According to r²SCAN+rVV10, orthorhombic Na2MgI2Br2 [Cmmm, orthorhombic] has a shear modulus of 11 GPa and a Young's modulus of 27 GPa.
According to r2SCAN meta-GGA, trigonal LiPbGaF6 [P-31c, trigonal] has a shear modulus of 26 GPa and a Young's modulus of 69 GPa.
According to r²SCAN+D4, rhombohedral niobium ditelluride [R3m, rhombohedral] has a shear modulus of 21 GPa and a Young's modulus of 50 GPa.
At the r²SCAN+rVV10 level, BaSrBiInSeS4 [Cmc21] shows a shear modulus of 24 GPa and a Young's modulus of 61 GPa.
According to r2SCAN meta-GGA, Gd8IrTa7O32 [C2] has a shear modulus of 74 GPa and a Young's modulus of 191 GPa.
At the r2SCAN meta-GGA level, rhombohedral VOsIrZn [R-3m, rhombohedral] shows a shear modulus of 132 GPa and a Young's modulus of 343 GPa.
According to r2SCAN meta-GGA, ThPt5Si [P4/mmm] has a shear modulus of 47 GPa and a Young's modulus of 131 GPa.
According to r2SCAN meta-GGA, tetragonal Ni3Rh2AgGa4Bi [P4/nmm, tetragonal] has a shear modulus of 36 GPa and a Young's modulus of 99 GPa.
According to r2SCAN meta-GGA, Zr2MnIr5B2 [P4/mbm] has a shear modulus of 117 GPa and a Young's modulus of 305 GPa.
According to r2SCAN meta-GGA, AlTa4S8 [P63/mmc] has a shear modulus of 65 GPa and a Young's modulus of 158 GPa.
At the r²SCAN+rVV10 level, monoclinic Sr5Nb2O10 [P21, monoclinic] shows a shear modulus of 38 GPa and a Young's modulus of 99 GPa.
According to r²SCAN+rVV10, Cs2NiAl4Si2 [Ccce] has a shear modulus of 17 GPa and a Young's modulus of 41 GPa.
According to r2SCAN meta-GGA, monoclinic MgScHfN3 [C2/m, monoclinic] has a shear modulus of 155 GPa and a Young's modulus of 372 GPa.
At the r2SCAN meta-GGA level, LiTmZrSe4 [P4122] shows a shear modulus of 21 GPa and a Young's modulus of 54 GPa.
At the r2SCAN meta-GGA level, cubic thulium(III) oxide [Ia-3, cubic] shows a shear modulus of 75 GPa and a Young's modulus of 196 GPa. As measured, it has a shear modulus of 69.39 GPa (sonic resonance) and a Young's modulus of 179.2 GPa (sonic resonance).
At the r²SCAN+rVV10 level, monoclinic LiCuCdSiSe4 [P21/c, monoclinic] shows a shear modulus of 14 GPa and a Young's modulus of 37 GPa.
At the r2SCAN meta-GGA level, RuPt [P4/nmm] shows a shear modulus of 146 GPa and a Young's modulus of 377 GPa.
At the r2SCAN meta-GGA level, Sr5Ta6O20 [P-1] shows a shear modulus of 69 GPa and a Young's modulus of 174 GPa.
According to r2SCAN meta-GGA, tetragonal strontium fluoroberyllate [I41/a, tetragonal] has a shear modulus of 34 GPa and a Young's modulus of 89 GPa.
At the r²SCAN+rVV10 level, cubic Ca3PbSe3S [Pm-3m, cubic] shows a shear modulus of 35 GPa and a Young's modulus of 86 GPa.
At the r2SCAN meta-GGA level, rhombohedral thallium(I) iodate [R3m, rhombohedral] shows a shear modulus of 15 GPa and a Young's modulus of 37 GPa.
At the r²SCAN+U level, rhombohedral NiAl2GeO6 [R3, rhombohedral] shows a shear modulus of 134 GPa and a Young's modulus of 338 GPa.
At the r²SCAN+D4 level, trigonal mercuric fluoride [P-3m1, trigonal] shows a shear modulus of 10 GPa and a Young's modulus of 27 GPa.
At the r2SCAN meta-GGA level, rhombohedral Sc3AlO6 [R3, rhombohedral] shows a shear modulus of 97 GPa and a Young's modulus of 251 GPa.